First-principles data

Crystal & Symmetry & Case & Theory & Remark & Result & lab value \\
\hline
Ag2PdSnO4 & I-4m2 & - & DFT (PBEsol) & - & average volume per atom 12.6 Å³ per atom & - \\
Hf3WSi8 & Amm2 & - & r²SCAN+D3(BJ)-ATM & - & mean density of states in a window of roughly ±0.4 eV centred on EF 0.372 states/eV per atom & - \\
WHf2SnS8 & C2/m & - & TPSS & doubtful: it includes the strain energy of another functional's geometry & enthalpy of formation -0.97 eV atom⁻¹ & - \\
PbCdSn2S4 & C2/m & - & MACE-MPA-0 (machine-learned potential) & - & bulk modulus 28 GPa & - \\
In2GeSiO7 & Cm & - & MACE-MPA-0 (machine-learned potential) & - & Hill-averaged shear modulus GH 51.87 GPa; Hill-averaged Young's modulus 137.2 GPa & - \\
RuAuAg2 & Pmm2 & - & DFT (PBE) & - & average volume per atom 16.7 Å³ per atom & - \\
Ruddlesden-Popper Ba2ZrO4 & I4/mmm & - & optB88-vdW & - & bulk modulus 111 GPa & - \\
Ti2SiC & P-6m2 & - & r2SCAN meta-GGA & doubtful: it includes the strain energy of another functional's geometry & enthalpy of formation -0.56 eV atom⁻¹ & - \\
NiAl5 & P4/mmm & - & DFT (PBE) & - & lowest zone-center optical phonon frequency (negative if imaginary) 70.30 cm⁻¹ & - \\
InAl2BSb4 & R3m & - & DFT-LDA & - & ρ_calc 5.142 g cm⁻³; average nearest-neighbor distance 2.518 angstrom; cell parameter a 4.217 angstrom; c-axis length 41.93 angstrom; mean radius of the first coordination shell around the antimony site 2.577 angstrom & - \\
Ag2PbGeSe4 & I-4 & +2% uniaxial strain along [110] & DFT (PBE) & - & c-axis length 12.47 angstrom; ρ_calc 5.644 g cm⁻³; average nearest-neighbor distance 2.557 angstrom; shortest Ag nearest-neighbour distance 2.672 angstrom; d_max from Ag to its first coordination shell 2.766 angstrom; average transverse strain -0.740 % & - \\
LuGa2AlO6 & Cm & - & DFT (PBE) & - & average volume per atom 11.9 Å³ per atom & - \\
HfZrN2 & P-6m2 & (0001) in-plane biaxial strain of +1.5% & PET-MAD-S 1.6 (machine-learned potential) & - & average volume per atom 12.1 Å³ per atom & - \\
h-BN & P6_3/mmc & +2.4% biaxial strain in (0001), no Poisson relaxation & LDA (VWN) & - & effective mass of electrons 0.50 m₀ & - \\
CdTiH3F3 & Pmmm & - & SevenNet-l3i5 (machine-learned potential) & doubtful: it relaxed to a cell whose proportions differ from the given one's by over 8%; without LO-TO splitting & highest Γ-point phonon frequency 972 cm⁻¹ & - \\
PbTiTa2Se8 & Cm & (001) in-plane biaxial strain of +2.4% & DFT (PBEsol) & - & average volume per atom 27.3 Å³ per atom & - \\
ScInGa2O6 & P-3m1 & (10-10) in-plane biaxial strain of -1% & DFT (PBE) & - & average volume per atom 11.7 Å³ per atom & - \\
Bi3As5 & R3m & - & DFT (PBEsol) & - & average volume per atom 26.1 Å³ per atom & - \\
Ti & P6/mmm & (11-20) in-plane biaxial strain of -1.6% & EAM (force field) & - & average volume per atom 17.1 Å³ per atom & unstrained Ti (P63/mmc): volume 17.66 Å³/atom (diffraction) \\
FeCoNi2B2 & Fmm2 & - & MS2 & - & mean density of states in a window of roughly ±0.2 eV centred on EF 0.534 states/eV per atom; spin polarisation near the Fermi level -40.00 %; max. atomic spin moment ms 2.367 Bohr magnetons & - \\
21R-SiC & - & -0.75% uniaxial strain parallel to [0001] & DFT (PBE) & - & harmonic average of the effective mass of holes over crystal directions 0.623 m₀; energy difference ΔE with respect to the unstrained lattice 0.996 meV/atom; uniaxial stress (tension positive) -3.987 GPa & unstrained SiC (phase not stated): hole mass 1 m_e \\
LiMnO2 & P2/c & under an applied pressure of 6 GPa & PBE0 & - & calculated band gap 4.00 eV & - \\
MoSeTe & P3m1 & [11-20], [0001] shear strain component = +1.5% & rev-vdW-DF2 & - & average nearest-neighbor distance 2.609 angstrom; shortest Te nearest-neighbour distance 2.717 angstrom; d_max from Te to its first coordination shell 2.723 angstrom & - \\
FePtNi6 & Pmm2 & -1.5% biaxial strain in (001), no Poisson relaxation & EAM (force field) & - & energy difference ΔE with respect to the unstrained lattice 6.369 meV/atom; ⟨σ∥⟩ (tension positive) -6.356 GPa & - \\
Mg2CdZnO4 & P4mm & - & DFT (PBE) & - & lowest zone-center optical phonon frequency (negative if imaginary) 85.70 cm⁻¹; direction-averaged optical dielectric constant 4.649; orientationally averaged refractive index in the long-wavelength limit 2.156 & - \\
Au3Ga3Sn2 & Pmm2 & - & revTPSS & - & mean density of states in a window of roughly ±0.2 eV centred on EF 0.472 states/eV per atom & - \\
Pb2TiSnO6 & Pmm2 & - & DFT (PBEsol) & - & lowest zone-center optical phonon frequency (negative if imaginary) -35.00 cm⁻¹; direction-averaged optical dielectric constant 6.479 & - \\
HfZr3O8 & I-42m & uniaxially strained by +1.5% along [001], zero transverse strain & DFT (PBE) & - & average nearest-neighbor distance 2.067 angstrom; shortest Hf nearest-neighbour distance 2.057 angstrom; d_max from Hf to its first coordination shell 2.057 angstrom & - \\
Mg2Cd2HgS5 & P3m1 & - & DFT (PBE) & - & average volume per atom 25.0 Å³ per atom & - \\
Zn2SiGeP4 & Pc & +1.2% biaxial strain in the (010) plane & DFT (PBEsol) & - & average volume per atom 19.6 Å³ per atom & - \\
MgZn2O3 & Cm & (010) in-plane biaxial strain of -1% & HSE06@PBE & - & calculated band gap 3.17 eV & MgZn2O3 (alloy, P63mc): band gap 3.99 eV (film, optical transmission) \\
cubic CsO4Cl & - & - & RPBE & without LO-TO splitting & highest Γ-point phonon frequency 1025 cm⁻¹ & - \\